First-principles data

r2SCAN run on PbZrMo2S6 (space group P63/m), (0001) surface finished: specific surface energy = 0.29 J/m²
PBE spin-spin tensor run on 3C-SiC:NV⁻ with one back C at an applied strain of (−2, −2, 0)% finished: longitudinal zero-field splitting = 2278 MHz, rhombic ZFS parameter = 447 MHz
r2SCAN+rVV10 run on paraelectric PbBi2Nb2O9(001) surface finished: electron affinity (semilocal DFT) = 3.36 eV, IE (semilocal DFT) = 5.01 eV
a learned potential, on slabs that it relaxed and DFT didn't run on GdZnGa (space group P-6m2), face: (0 0 1) finished: ⟨γ⟩_Wulff (MLIP-relaxed slabs, not DFT-relaxed) = 1.32 J/m², fractional contribution of the dominant facet family to the Wulff surface area, using MLFF-relaxed rather than DFT-relaxed slabs = 76 %, flatness of the Wulff construction from slabs optimized with a machine-learned interatomic potential and not with DFT = 1.27, elongation of the equilibrium crystal shape from slabs relaxed with a machine-learned potential rather than DFT = 1, sphericity of the equilibrium crystal shape from slabs relaxed with a machine-learning potential rather than DFT = 0.93, {001} contribution to the surface area of the equilibrium crystal shape (ECS), from slabs optimized with an ML potential rather than DFT = 3 %
r2SCAN run on CaLaCuO4 (space group I4mm) finished: max. atomic moment = 0.77 μ_B, magnetization = 0.00 T, magnetic energy difference ΔE = E_other − EFM (lowest-energy other order) = -151.8 meV per magnetic atom
r2SCAN+U ΔSCF, scaled to measurement run on Na3B7O12 (space group I-43d) finished: first 4f–5d transition energy of divalent europium in absorption = 2.96 eV
r2SCAN+rVV10, against HSE06's band edges run on Ba2YInSe5 (space group Cmc21), interstitial H finished: position of the defect's donor level below E_CBM = 0.38 eV, defect acceptor level above the valence band edge = 1.66 eV, depth of the deepest CTL from the closest band edge = 0.38 eV
r2SCAN run on Pt6Pb4P (space group P-6m2) finished: ρ = 14.30 g/cm3, cohesive energy (E_coh) = 4.64 eV/atom, density of states at the Fermi energy = 0.424 per eV per atom
r2SCAN run on Ba2AlTaO6 (space group Fm-3m) finished: total magnetic moment per atom = 0.00 μB per atom
r2SCAN run on Y2Be2SiO7 (space group P21) finished: V/N = 10.7 Å3/atom; vs measured: Y2Be2SiO7 (P-421m): volume = 10.50 Å³/atom (diffraction)
r2SCAN run on chalcopyrite CuGaS2 (space group I-42d), (110) surface finished: ionisation energy = 5.50 eV
PBE run on CsRu2S2 (space group I4/mmm) finished: calculated bandgap = 0.00 eV
r2SCAN run on RbLuO2 (space group R-3m) finished: ionisation energy of a hydrogen-like donor = 66.17 meV, aB* of a hydrogen-like donor = 7.8 angstrom, static permittivity εs in the screened Coulomb potential of a point charge = 14.0
PBE run on LaBi (space group Fm-3m), (100) surface finished: specific surface energy = 0.45 J/m²
r2SCAN run on RaPdZn(001) surface (space group P4/nmm) finished: E_vac − EF = 2.04 eV
r2SCAN run on Sm2Mo2C3 (space group C2/m) finished: E_f = -0.36 eV/atom